Computed values

Mo3Sb5Te2 (I4/mmm), (110)-oriented surface by r2SCAN+rVV10 (remark: may be polar) -> surface formation energy 1.31 J m-2
Ni2RuIr2 (C2/m) by r2SCAN+rVV10 -> middle principal plasma frequency normalised by the highest 0.93, solar absorptance αs (flat surface) 24 %, daylight transmittance at a film thickness of 10 nm 8 %, localised surface plasmon Q factor (−ε1/ε2) for 633 nm light 0.45, optical reflectance for 633 nm light 75 %, absolute reflectance anisotropy between polarizations at 633 nm 2 points
cubic BAs (F-43m), carriers: both by PBEsol, with the gap widened to HSE06's -> ε∞ (scissor-corrected to the HSE06 gap) 8.8, static relative permittivity εr with the bandgap opened to match HSE06 8.9
Mg4Si3As6Te (R3) by a fit to the RPA's screening (on r2SCAN's bands) -> inverse range of the dielectric screening 1.15 Å⁻¹
Ag2CdSiTe4 (I-42m), temperature: 300, bands: hse06, carriers: holes, doping: 19 by r2SCAN's bands fitted to HSE06's (with spin-orbit coupling) -> Eg of the adopted band structure in HSE06 with spin-orbit interaction 0.90 eV
h-MgO (P63/mmc) by HSE06 hybrid DFT -> volume 11.0 Å^3/atom [experiment: MgO (Fm-3m): volume 9.33 Å³/atom (diffraction)]
GeTe2 (I-42d) by HSE06 with spin-orbit coupling where it matters, at 300 K -> conduction-band DOS effective mass from HSE06 0.67 m_0
Sr2Si5N8 (Pmn21) by r2SCAN meta-GGA -> enthalpy of formation -1.39 eV/atom
ordered Hg0.125Zn0.875Te (F-43m), (210)-oriented surface by r2SCAN meta-GGA (remark: perhaps lowered by a distortion) -> surface formation energy 0.44 J m-2
Li4YTe4 (P-3m1) by a learned potential, on a structure that the potential relaxed and DFT didn't -> MLIP-relaxed volume (no DFT relaxation) 25.22 Å^3/atom, E_f (MLIP energy and geometry, not DFT-relaxed) -1.185 eV/atom, MLP-predicted formation energy with respect to competing phases for a structure relaxed by the MLP only, without DFT 107 meV/atom
Zn2CoO3 (Imm2) by r2SCAN meta-GGA -> maximum local magnetic moment 2.38 μB, volume magnetization μ0M 0.00 T, energy change from FM to the most stable non-FM ordering -28 meV per magnetic atom
Mn2FeO3 (I-4m2) by r2SCAN+U -> maximum local magnetic moment 4.01 μB, volume magnetization μ0M 0.00 T, energy change from FM to the most stable non-FM ordering -172.5 meV per magnetic atom
KNb3C2S2 (P63/mmc) by r2SCAN meta-GGA -> bulk modulus 133 GPa
K3TeSe2Cl (Amm2) by r2SCAN+rVV10 -> volumetric mass density 3.18 g/cm³, signed distance to the hull of all other phases (positive above) 50 meV/atom, E_coh 3.01 eV/atom
Sc5TiN6 (C2/m) by isotropic Eliashberg theory in r2SCAN -> isotropic Eliashberg Tc 0.0 K
Na2MgSi (P4/nmm) by strained cells' levels (r2SCAN, without spin-orbit coupling) -> deformation potential constant for holes 1.8 eV